Q: What does PBE+U give for K$_{3}$Fe$_{2}$F$_{9}$ (P$\bar{6}$2c, hexagonal)?
A: The volume is 16.0 Å³/atom.

Q: What does PBEsol give for SnBiF (P$\bar{6}$m2, hexagonal)?
A: The volume is 21.4 Å³/atom.

Q: What does PBEsol give for LiPtIn2 (Fm-3m) (remark: without LO-TO splitting)?
A: The highest zone-center phonon frequency is 306 cm-1.

Task: estimate the PBEsol result for an atomically thin sheet of ordered MoS$_{1.5}$Te$_{0.25}$Se$_{0.25}$ (remark: doubtful).
Answer: ionization energy 6.03 eV

Task: estimate the r2SCAN result for AgCu$_{2}$Sn (P$\bar{6}$m2, hexagonal) ((0001) biaxial strain, ε = +1.6%).
Answer: lattice constant a 4.183 Å, lattice constant c 4.775 Å, density 8.116 g/cm³, mean distance to the nearest neighbour 2.539 Å, shortest distance from Cu to its first shell of neighbours 2.384 Å and longest distance from Cu to its first shell of neighbours 2.695 Å

Task: estimate the PBEsol result for Cs$_{2}$PbSnBr$_{6}$ (Fm$\bar{3}$m, cubic) (+1.6% [001] uniaxial strain, lateral dimensions fixed).
Answer: mean electron effective mass 0.15 m_e

Q: What does bond-order (force field) give for ordered Cd$_{0.5}$Zn$_{0.5}$Te (P3m1, trigonal) (uniaxial [11$\bar{2}$0] strain of -0.75%)?
A: The energy relative to the unstrained cell is 0.117 meV/atom and the uniaxial stress, positive in tension is -0.259 GPa.

Q: What does PBEsol give for GeSi$_{5}$ (P3m1, trigonal)?
A: The shear modulus (Hill average) is 60.41 GPa, the Young's modulus (Hill average) is 148.0 GPa, the elastic constant C11 is 178.1 GPa, the elastic constant C12 is 50.37 GPa and the elastic constant C13 is 40.98 GPa.

Task: estimate the LDA result for Ag$_{2}$CaNI (P4/mmm, tetragonal) (constrained to the Na$_{2}$CaNI lattice).
Answer: density of states at the Fermi level 0.090 states/eV per atom

Task: estimate the SevenNet-0 (machine-learned potential) result for ordered Y$_{2}$Hf$_{0.5}$Zr$_{0.5}$O$_{5}$ (Amm2, orthorhombic) ((100) biaxial strain, ε = +0.75%).
Answer: energy relative to the unstrained cell 1.472 meV/atom and mean in-plane stress, positive in tension 1.957 GPa

Q: What does rigid-ion Morse (force field) give for BCT-ZnO (remark: doubtful: it includes the strain energy of another functional's geometry)?
A: The energy relative to the wurtzite structure is 29.91 meV/atom.

Task: estimate the PBEsol result for La2YAlO6 (C2/m) (remark: doubtful: it includes the strain energy of another functional's geometry).
Answer: formation energy -3.58 eV/atom

Task: estimate the PBEsol result for Ta$_{4}$VN$_{5}$ (P$\bar{6}$m2, hexagonal).
Answer: density of states within about 0.2 eV of the Fermi level 0.069 states/eV per atom

Task: estimate the PBE+D3(BJ) result for HfSSe (P3m1, trigonal) (uniaxial [1$\bar{1}$00] strain of -0.75%).
Answer: volume 22.7 Å³/atom

Q: What does PBE+D3(BJ) give for ordered GaTe$_{0.25}$Se$_{0.5}$S$_{0.25}$ (P3m1, trigonal) (remark: doubtful)?
A: The density is 4.969 g/cm³.

Q: What does PBEsol give for SiO$_{2}$ (P3$_{1}$21, trigonal) ((0001) biaxial strain, ε = +1.2%)?
A: The static dielectric constant is 4.7.
Experimentally, unstrained SiO2 (quartz, P3121) has a static permittivity of 4.5 (approximate).

Q: What does r2SCAN give for AuZn3SbO6 (R-3c)?
A: The mean electron effective mass is 0.30 m_e.

Q: What does GFN1-xTB (tight binding) give for wurtzite GaP?
A: The volume is 22.5 Å³/atom.
In the lab, GaP (F-43m) shows a volume of 20.24 Å³/atom (diffraction).

Task: estimate the PBE+U result for Gd$_{2}$CuAl$_{12}$ (P4/nbm, tetragonal).
Answer: formation energy -0.21 eV/atom

Q: What does r²SCAN+D3(BJ) give for TaWS$_{2}$Se$_{2}$ (P3m1, trigonal) ((0001) biaxial strain, ε = -0.5%)?
A: The lattice constant a is 3.290 Å, the lattice constant c is 25.36 Å, the density is 8.197 g/cm³, the mean distance to the nearest neighbour is 2.485 Å, the shortest distance from Se to its first shell of neighbours is 2.536 Å and the longest distance from Se to its first shell of neighbours is 2.572 Å.

Task: estimate the PET-OMat-S (machine-learned potential) result for LuFe$_{2}$B$_{2}$ (I4/mmm, tetragonal).
Answer: formation energy -0.47 eV/atom

Q: What does r2SCAN give for HfNbSi$_{2}$O$_{8}$ (P2, monoclinic)?
A: The density is 5.853 g/cm³, the mean distance to the nearest neighbour is 1.818 Å, the lattice constant a is 5.189 Å, the lattice constant b is 5.328 Å, the lattice constant c is 5.268 Å and the β of the conventional cell is 117.5 °.

Q: What does PBE give for HfZrN2 (P-3m1) (P-3m1 order with 12% unlike pairs)?
A: The density of states within about 0.4 eV of the Fermi level is 0.266 states/eV per atom and the energy relative to the P3m1 order is 1.227 meV/atom.

Q: What does r2SCAN give for Ta$_{3}$W$_{2}$C$_{5}$ (C2/m, monoclinic) (constrained to the Ta$_{3}$Nb$_{2}$C$_{5}$ lattice)?
A: The density of states within about 0.2 eV of the Fermi level is 0.355 states/eV per atom.

Task: estimate the PBEsol result for AuIn$_{4}$ (Ccce, orthorhombic) ((010) biaxial strain, ε = +2%).
Answer: density of states within about 0.2 eV of the Fermi level 0.394 states/eV per atom and mean in-plane stress, positive in tension 1.168 GPa

Task: estimate the WC result for MoSiC2 (P-4m2).
Answer: density of states within about 0.2 eV of the Fermi level 0.691 states/eV per atom and mean Fermi velocity 3.820 10⁵ m/s

Q: What does WC give for ordered Hf$_{0.75}$Ti$_{0.25}$O$_{2}$ (P2/m, monoclinic) (pressure: 1.5 GPa)?
A: The theoretical smallest direct gap is 2.424 eV.

Q: What does PBEsol give for TlGaPAs (Pmm2, orthorhombic) ((001) biaxial strain, ε = +0.75%)?
A: The theoretical band gap is 0.00 eV.

Q: What does LDA give for Ga2Al2As3Sb (Pm)?
A: The shear modulus (Hill average) is 41.03 GPa, the Young's modulus (Hill average) is 102.7 GPa, the Poisson's ratio (Hill average) is 0.251, the Vickers hardness (empirical estimate) is 6.196 GPa and the longitudinal speed of sound in a polycrystal is 5.102 km/s.

Task: estimate the PET-MAD-S 1.6+D3(BJ) (machine-learned potential) result for MoSeS (P$\bar{3}$m1, trigonal) ((0001) biaxial strain, ε = +2.4%).
Answer: energy relative to the unstrained cell 14.13 meV/atom and mean in-plane stress, positive in tension 4.644 GPa

Q: What does optB88-vdW give for an atomically thin sheet of GeSb$_{2}$S$_{4}$ (-1% in-plane biaxial strain) (remark: doubtful)?
A: The electron affinity is 4.83 eV.

Task: estimate the r2SCAN result for SnWO$_{5}$ (Pmc2$_{1}$, orthorhombic) (uniaxial [001] strain of -1%).
Answer: lowest optical phonon at the zone centre (negative if imaginary) 38.52 cm⁻¹, mean electronic relative permittivity 3.600 and long-wavelength refractive index (mean over directions) 1.897